Computed values

formula	space group	theory	result	lab value
La2SnS5	Pbam	r²SCAN	CBM effective mass 0.21 mₑ	-
UB2O6	C2	r²SCAN+rVV10	atomic volume 12.5 Å³ per atom	volume 12.88 Å³/atom (296 K, diffraction)
LaNi2	I41/amd	GGA-PBE	E_form -0.32 eV/atom	LaNi2 (phase not stated): formation enthalpy -59.9 kJ/mol, or -0.207 eV/atom
TcF7	Aea2	r²SCAN+rVV10	mass density 3.65 g/cm³; E_coh per atom 3.57 eV/atom	-